According to LDA, an isolated sheet of alpha-GeSe (Pnma) (1-layer slab) has an electron affinity of 3.64 eV. As measured, GeSe (Pnma) has an electron affinity of 4.27 eV (ionisation energy less the band gap). At the PBE+D3(BJ) level, a sheet of Sb2Te3 (R-3m) (1 layer) shows an electron affinity of 4.13 eV. According to GGA-PBEsol, the (100) surface of LiBeAs (P4/nmm) (7.5 Å film) has an electron affinity of 2.85 eV. According to HSE06@PBE, trigonal ordered Cd0.5Zn0.5Se(11-20) (P3m1) (6.2 Å thin film) has an electron affinity of 3.63 eV. At the LAK level, a (11-20) slab of AlSb (thickness ≈ 11 Å) shows an electron affinity of 3.66 eV. At the MS2 level, wurtzite GaP(11-20) (3.9 Å thin film) shows an electron affinity of 3.80 eV. In experiments on GaP (F-43m), the electron affinity is 4 eV (300 K). According to HSE06@PBE, tetragonal Rb4HCl3(110) (P4/mmm) (16.1 Å thin film) has an electron affinity of 0.79 eV. At the rev-vdW-DF2 level, an isolated sheet of orthorhombic ordered Sn0.5Ge0.5Se (Pmc21) (1-layer slab) (remark: doubtful) shows an electron affinity of 3.85 eV. At the PBEsol+D3(BJ) level, a sheet of Zn2PBr (P3m1) (2 layers) (remark: doubtful) shows an electron affinity of 4.04 eV. According to HSE06@PBE, the (100) surface of Sr4As2O (I4/mmm) (9.7 Å film) has an electron affinity of 1.99 eV. According to LDA, wurtzite AlN(11-20) (P63mc) (7.8 Å thin film) has an electron affinity of 3.27 eV. As measured, AlN (wurtzite, P63mc) has an electron affinity of 1.9 eV (298 K). At the PBE+D3 level, hexagonal InAlO3(10-10) (P63/mmc) (11.3 Å thin film) shows an electron affinity of 4.22 eV. According to PBE0@PBE, rhombohedral ordered Ga0.5Al0.5P0.5Sb0.5(11-20) (R3m) (4.1 Å thin film) has an electron affinity of 3.07 eV. According to GGA-PBEsol, a (11-20)-oriented surface of lithium niobite (LiNbO2) (5.8 Å thin film) has an electron affinity of 2.84 eV. At the WC level, monoclinic GeSiN2O(100) (P21) (9.6 Å thin film) shows an electron affinity of 3.72 eV. At the GGA-PBE level, tetragonal ordered Zr0.5Hf0.5Se2(100) (I-4m2) (10.5 Å thin film) shows an electron affinity of 5.23 eV. According to GGA-PBEsol, trigonal ordered Cd0.5Mg0.5Te(11-20) (P3m1) (9.1 Å thin film) has an electron affinity of 3.60 eV. According to LDA, an isolated sheet of hexagonal BN (P-6m2) (1-layer slab) has an electron affinity of 1.64 eV. When BN (cubic, F-43m) is measured, the electron affinity is -0.3 eV. According to HSE06@PBE, an isolated sheet of monoclinic Li2TeO3 (C2/c) (1-layer slab) has an electron affinity of 1.19 eV. According to GGA-PBEsol, the (010) surface of Si2N2O (Cmc21) (5.5 Å film) has an electron affinity of 3.77 eV. According to GGA-PBEsol, the (11-20) surface of GaAlNAs (P3m1) (8.8 Å film) has an electron affinity of 4.15 eV. According to GGA-PBEsol, the (110) surface of BSb (F-43m) (9.3 Å film) has an electron affinity of 4.61 eV. At the PBE+D3 level, an isolated sheet of monoclinic Bi3SbTe6 (Pm) (number of layers: 2) (remark: doubtful) shows an electron affinity of 4.40 eV. At the r²SCAN level, trigonal InAl2Sb3(11-20) (P3m1) (4.4 Å thin film) shows an electron affinity of 3.62 eV. According to GGA-PBE, rhombohedral Ga2CO(11-20) (R3m) (4.9 Å thin film) has an electron affinity of 4.93 eV. At the r²SCAN+rVV10 level, a sheet of WMoSe4 (Pmmn) (2 layers) shows an electron affinity of 3.96 eV. At the GGA-PBE level, alpha-NaVO3(001) (8.3 Å thin film) shows an electron affinity of 3.97 eV. According to LDA, orthorhombic In2AlAs2Sb(100) (Imm2) (4.3 Å thin film) has an electron affinity of 4.01 eV. At the GGA-PBEsol level, rhombohedral PbSnSeTe(11-20) (R3m) (8.8 Å thin film) shows an electron affinity of 3.90 eV. According to HSE06@PBE, orthorhombic Li2PdO2(010) (Immm) (5.7 Å thin film) has an electron affinity of 2.65 eV. According to rev-vdW-DF2, a sheet of CrCl3 (P3212) (2 layers) has an electron affinity of 5.03 eV. At the GGA-PBE level, monoclinic MgSiO3(001) (C2/m) (11.1 Å thin film) shows an electron affinity of 3.50 eV.